Computed values

Formula & Space group & System & Method & Remark & Calculated bandgap energy [eV] & measured \\
\hline
orthorhombic magnesium silicon nitride & - & biaxial ε$_{∥}$ = +0.8%, (001) plane & M06-SX & - & 5.79 & unstrained MgSiN2 (wurtzite-type superstructure, orthorhombic, Pna21): band gap = 5.6 eV (powder, X-ray absorption and emission spectroscopy) \\
Mg2SSe & P-4m2 & +1.5% biaxial strain in the (100) plane, other dimensions held & DFT-HSE06 & - & 3.68 & - \\
Zn4SeS3 & P-43m & - & DFT-HSE06 & - & 3.04 & - \\
Nb$_{3}$N & R$\bar{3}$c, #167 & - & HISS & - & 0.00 & - \\
NiPt$_{4}$ & I4/m, #87 & - & PBEsol+SOC & - & 0.00 & - \\
In2MnHgF6 & Fm-3m & - & DFT-r2SCAN & - & 0.77 & - \\
Ca$_{4}$LiB$_{3}$N$_{6}$ & Im$\bar{3}$m, #229 & - & DFT-HSE06 & - & 3.34 & - \\
BiTl$_{2}$YSe$_{3}$S & Pm, #6 & - & DFT-HSE06 & - & 1.13 & - \\
baria & P6$_{3}$mc, #186 & - & DFT-r2SCAN & - & 2.64 & BaO (phase not stated): band gap = 3.98 eV (2 K, direct, at X) \\
Al5PAsSb3 & Imm2 & at 3 GPa & DFT-PBEsol & - & 0.80 & - \\
PbSrF$_{4}$ & R$\bar{3}$m, #166 & - & WC & - & 4.57 & - \\
Ta2CoAl3 & R-3m & +1% uniaxial strain along [11-20] & DFT-HSE06 & - & 0.00 & - \\
Cu2Ga2Ge & P-3m1 & on the lattice of Rh2Ga2Ge & HISS & - & 0.00 & - \\
Mn3PtAs & P-4m2 & - & DFT-r2SCAN & - & 0.00 & - \\
La$_{2}$SeSF$_{2}$ & Imm2, #44 & - & r²SCAN+D3(BJ) & - & 1.88 & - \\
Pb$_{3}$BeS$_{4}$ & C2/m, #12 & - & GAM & - & 1.76 & - \\
Mn$_{8}$N & Fm$\bar{3}$m, #225 & - & DFT-PBEsol & doubtful & 0.00 & - \\
Pd$_{5}$YTe & P4/mmm, #123 & - & HISS & - & 0.00 & - \\
MgCaSrSe$_{3}$ & C2/c, #15 & - & DFT (LDA) & - & 2.00 & - \\
CaBaF$_{2}$ & R$\bar{3}$m, #166 & uniaxially strained by +0.8% along [11$\bar{2}$0] & mBJ & - & 0.00 & - \\
GaInSbAs & Pmc2$_{1}$, #26 & - & vdW-DF3-opt1 & - & 0.00 & - \\
wurtzite gallium monophosphide & P6$_{3}$mc, #186 & biaxial ε$_{∥}$ = -2.25%, (11$\bar{2}$0) plane & DD-RSH-CAM & - & 1.72 & GaP (P63mc): band gap = 2.19 eV (nanostructure, film, 10 K, photoluminescence excitation) \\
Mn2BiS & R-3m & - & DFT-r2SCAN & - & 0.00 & - \\
MgCa$_{3}$O$_{4}$ & Cmmm, #65 & uniaxially strained by +1.6% along [001] & DFT-r2SCAN & - & 4.47 & - \\
ScK$_{3}$Cl$_{6}$ & R$\bar{3}$, #148 & uniaxially strained by +0.8% along [0001] & DFT-HSE06 & - & 5.84 & - \\
SnPb$_{5}$S$_{4}$Se$_{2}$ & P$\bar{3}$m1, #164 & biaxial ε$_{∥}$ = +2.4%, (11$\bar{2}$0) plane & LC-ωPBE & - & 4.25 & - \\
8H-carborundum & - & uniaxially strained by +3% along [1$\bar{1}$00] & DFT-HSE06 & - & 2.49 & unstrained SiC (8H, P63mc): band gap = 2.86 eV (indirect, exciton gap) \\
Ga$_{2}$PtRh$_{3}$ & P2/m, #10 & biaxial ε$_{∥}$ = +1%, (001) plane & AM05 & - & 0.00 & - \\
AuV$_{4}$ & I4/m, #87 & - & DFT-PBEsol & - & 0.00 & - \\
SnAu$_{7}$ & Fm$\bar{3}$m, #225 & keeping the Pt$_{7}$Sn lattice & DFT-r2SCAN & - & 0.00 & - \\
Ba$_{3}$As$_{2}$P$_{4}$N$_{8}$O$_{6}$ & P$\bar{1}$, #2 & uniaxially strained by -1.2% along [001] & DFT-HSE06 & - & 5.38 & - \\
AgIn$_{3}$La$_{2}$S$_{8}$ & Imm2, #44 & - & revTPSS & - & 0.23 & - \\